Task: estimate the r²SCAN result for cubic perovskite AlBiO3 (Pm-3m).
Answer: calculated smallest direct gap 2.435 eV

Task: estimate the PBE0@PBE result for an isolated sheet of lead sulphide.
Answer: calculated smallest direct gap 2.734 eV

Task: estimate the GGA-PBEsol result for GaAl2As3 (Imm2) (at 3 GPa).
Answer: calculated smallest direct gap 1.625 eV

Q: What does HSEsol give for lead metastannate (Pm3̄m, #221) (on the lattice of PbTiO3)?
A: The calculated smallest direct gap is 4.045 eV.
As measured, unstrained PbSnO3 (Fd-3m) has a band gap of 2.8 eV (powder, UV-vis diffuse reflectance).

Task: estimate the GLLB-SC result for Ge1 O4 Sn1 (P4̄2₁m, #113).
Answer: calculated smallest direct gap 2.901 eV

Q: What does GW (G₀W₀@PBE) give for titanium orthosilicate (F4̄3m, #216) (at 3 GPa)?
A: The calculated smallest direct gap is 7.205 eV.

Task: estimate the r²SCAN result for Pb1 Sn1 Te2 (Pmm2, #25).
Answer: calculated smallest direct gap 0.351 eV

Q: What does GFN1-xTB (tight binding) give for 2H-silicon carbide (+2.4% uniaxial strain along [1-100], other dimensions held)?
A: The calculated smallest direct gap is 4.174 eV.
Experimentally, unstrained SiC (cubic, F-43m) has a smallest direct gap of 6.0 eV (300 K).

Task: estimate the HSE06@PBE result for As1 Ga6 P5 (P3m1, #156) (+2% biaxial strain in the (0001) plane, other dimensions held).
Answer: calculated smallest direct gap 1.394 eV

Task: estimate the HSE06@PBE result for Ga3AlN4 (Pm) (-0.75% biaxial strain in the (001) plane).
Answer: calculated smallest direct gap 3.542 eV
Experimentally, Ga3AlN4 (alloy, P63mc) has a band gap of 3.95 eV (film, 106 nm, 300 K, spectroscopic ellipsometry).

Q: What does SCAN give for Ge1 Si1 (P6̄m2, #187) (at 0.5 GPa)?
A: The calculated smallest direct gap is 0.542 eV.

Q: What does LDA+U give for Ge1 O6 Si1 Zr1 (P2, #3)?
A: The calculated smallest direct gap is 4.550 eV.

Task: estimate the GGA-PBE result for cinnabar-type mercuric selenide.
Answer: calculated smallest direct gap 0.700 eV
Experimentally, HgSe (F-43m) has a band gap of 0.0 eV (zero-gap material).

Task: estimate the HSE result for As1 Sb1 Sr3 (Pm3̄m, #221) (at 2 GPa).
Answer: calculated smallest direct gap 0.938 eV

Task: estimate the HSE result for an isolated sheet of Ge1 Sb2 Se4.
Answer: calculated smallest direct gap 0.630 eV

Q: What does GGA-PBE give for In6S7 (P21/m) (remark: doubtful: the gap is so narrow that the bands may be crossed or inverted)?
A: The calculated smallest direct gap is 0.076 eV.
Experiment gives it a band gap of 0.93 eV (optical band-edge spectroscopy).

Q: What does GW (G₀W₀@LDA) give for rhombohedral potassium niobium oxide (R3m, #160)?
A: The calculated smallest direct gap is 4.513 eV.

Task: estimate the GGA-PBE result for C2 Si1 Ti1 (R3m, #160).
Answer: calculated smallest direct gap 1.403 eV

Task: estimate the r²SCAN result for O5 Sb1 Ta1 (Pmma, #51).
Answer: calculated smallest direct gap 1.267 eV

Task: estimate the LDA result for Mg1 O5 Zn4 (R3m, #160) (-2.25% biaxial strain in the (0001) plane).
Answer: calculated smallest direct gap 0.920 eV
As measured, Zn0.8Mg0.2O (alloy, Fm-3m) has a smallest direct gap of 4.73 eV (film, abstract says band gap).

Task: estimate the HSE06@PBE result for Ge2Si3 (C2/m).
Answer: calculated smallest direct gap 1.363 eV

Task: estimate the GGA-PBEsol result for Al1 B1 Ga1 N3 (P3m1, #156) (at 7.5 GPa).
Answer: calculated smallest direct gap 3.477 eV

Task: estimate the GLLB-SC result for Ba2 O6 Ti1 Zr1 (P4/mmm, #123).
Answer: calculated smallest direct gap 4.464 eV

Task: estimate the GGA-PBE result for N3 Sc2 Y1 (C2/m, #12) (+1.5% biaxial strain in the (001) plane, other dimensions held) (remark: doubtful: the gap is so narrow that the bands may be crossed or inverted).
Answer: calculated smallest direct gap 0.785 eV

Task: estimate the PBE+D3(BJ) result for barium chloride (Pnma, #62).
Answer: calculated smallest direct gap 5.027 eV

Task: estimate the HSE06@PBE result for Ga4 S3 Se1 (P3m1, #156) (+2.4% uniaxial strain along [1-100]).
Answer: calculated smallest direct gap 1.901 eV

Task: estimate the TPSS result for Gd2S3-type scandium(III) oxide.
Answer: calculated smallest direct gap 2.075 eV
In the lab, Sc2O3 (Ia-3) shows an optical gap of 5.65 eV (polycrystal, Tauc analysis of the UV absorption edge).

Q: What does LDA give for K3 Li1 O2 (Pn3̄m, #224) (at 8 GPa)?
A: The calculated smallest direct gap is 1.941 eV.

Q: What does PBE0 give for Ca4 P1 S8 Ta1 (C2/m, #12)?
A: The calculated smallest direct gap is 0.926 eV.

Q: What does GGA-PBE give for AlBNP (P3m1) (+2% biaxial strain in the (0001) plane, other dimensions held)?
A: The calculated smallest direct gap is 1.180 eV.

Q: What does GGA-PBE give for S2 Se2 Si1 Sn1 (C2, #5) (+1.5% biaxial strain in the (001) plane)?
A: The calculated smallest direct gap is 1.732 eV.

Q: What does LDA give for 4H-cadmium(II) iodide (P6₃mc, #186)?
A: The calculated smallest direct gap is 2.147 eV.
Experimentally, it has a smallest direct gap of 3.8 eV (at an unstated temperature, by optical reflectivity, on a single crystal).